Computed values

Calculations on Zr4RhAg in Cmmm with PET-OMAD-S (machine-learned potential) yield an average volume per atom of 20 Å3/atom.
With HSE06, we obtain for ZnHfO3 in R3c (remark: doubtful: two programs disagree under PBEsol) an average volume per atom of 11 Å3/atom.
Calculations on tetragonal TaPdPtNi in P4/mmm (2 + 2 superlattice) with r2SCAN yield an average volume per atom of 14 Å3/atom.
With PBEsol, we obtain for MoPdCoNiGe₂ in P4mm (superlattice with a 2 + 2 repeat) an average volume per atom of 13 Å3/atom.
With PET-OMat-S (machine-learned potential), we obtain for tetragonal CoPt$_2$ in I4/mmm an average volume per atom of 14 Å3/atom.
With PBEsol, we obtain for orthorhombic CoTeS in Pmn2$_1$ an average volume per atom of 17 Å3/atom.
With sX-LDA, we obtain for Al2SbAs in P-6m2 (1 + 1 superlattice) an average volume per atom of 20 Å3/atom.
Calculations on ZnGa2S4 in P-42m with PBEsol yield an average volume per atom of 20 Å3/atom.
With PBEsol, we obtain for zinc-blende ZnSe an average volume per atom of 22 Å3/atom. When ZnSe (F-43m) is measured, the volume is 22.76 Å³/atom (diffraction).
Calculations on KGaS2 in C2 with r2SCAN yield an average volume per atom of 31 Å3/atom.
With HSE06, we obtain for rhombohedral V$_3$Mo$_3$Si$_2$ in R$\bar{3}$ (2 + 2 superlattice) an average volume per atom of 13 Å3/atom.
With r2SCAN, we obtain for tetragonal ScPtPdCd in I$\bar{4}$m2 an average volume per atom of 17 Å3/atom.
With r2SCAN, we obtain for Ni3Sn in Pmmn an average volume per atom of 13 Å3/atom. When Ni3Sn (Fm-3m) is measured, the volume is 13.37 Å³/atom (diffraction).
With PBEsol, we obtain for HfTiCo2B6 in C2/m (2 + 2 superlattice) an average volume per atom of 9 Å3/atom.
Calculations on Sc6HfZr in P-1 (2 + 2 superlattice) with r2SCAN yield an average volume per atom of 24 Å3/atom.
Calculations on YCu2Ni2In in Imm2 (1 + 1 superlattice) with r2SCAN yield an average volume per atom of 15 Å3/atom.
With AM05, we obtain for tetragonal Rb$_2$CuAuC$_4$ in P4/mmm (1 + 1 superlattice) an average volume per atom of 26 Å3/atom.
With PBEsol, we obtain for delafossite CuGaO2 in R-3m an average volume per atom of 11 Å3/atom. Experimentally, CuGaO2 (R-3m) has a volume of 11.32 Å³/atom (diffraction).
Calculations on rock-salt lead(II) sulfide with PBEsol yield an average volume per atom of 26 Å3/atom. Experimentally, it has a volume of 25.98 Å³/atom (200 K, diffraction).
Calculations on Mg3ZnSeSTe2 in Pm (2 + 2 superlattice) with HSE06 yield an average volume per atom of 28 Å3/atom.
With PBEsol, we obtain for cubic Co$_2$NiAl in Fm$\bar{3}$m an average volume per atom of 11 Å3/atom.
With HSE06, we obtain for rhombohedral ZrTaC$_2$ in R$\bar{3}$m (1 + 1 superlattice) an average volume per atom of 12 Å3/atom.
With r2SCAN, we obtain for orthorhombic ZrHfSi$_2$ in Pmn2$_1$ an average volume per atom of 17 Å3/atom.
With PBEsol, we obtain for tetragonal TaTiIr$_2$Rh$_2$Zn$_2$ in P$\bar{4}$m2 (1 + 1 superlattice) an average volume per atom of 14 Å3/atom.
Calculations on rhombohedral RbAlAsH in R3m with PBEsol yield an average volume per atom of 23 Å3/atom.
With PBEsol, we obtain for D022 VNi$_3$ an average volume per atom of 11 Å3/atom. Experimentally, it has a volume of 11.14 Å³/atom (diffraction).
Calculations on BaSrPb4 in P21/m (2 + 2 superlattice) with PBEsol yield an average volume per atom of 35 Å3/atom.
With r2SCAN, we obtain for hexagonal Fe$_2$CoPt in P$\bar{6}$m2 an average volume per atom of 13 Å3/atom.
With PET-MAD-S 1.6 (machine-learned potential), we obtain for orthorhombic HfNbSi in Ima2 an average volume per atom of 17 Å3/atom.
With PBEsol, we obtain for monoclinic CrMoB$_3$ in C2/m (2 + 2 superlattice) an average volume per atom of 9 Å3/atom.
Calculations on tetragonal Ta$_4$MoWFe$_2$ in P4/mmm (2 + 2 superlattice) with LDA yield an average volume per atom of 15 Å3/atom.
With PET-OMAD-S (machine-learned potential), we obtain for W2B in I4/mcm an average volume per atom of 12 Å3/atom. Measurements on it find a volume of 12.26 Å³/atom (diffraction).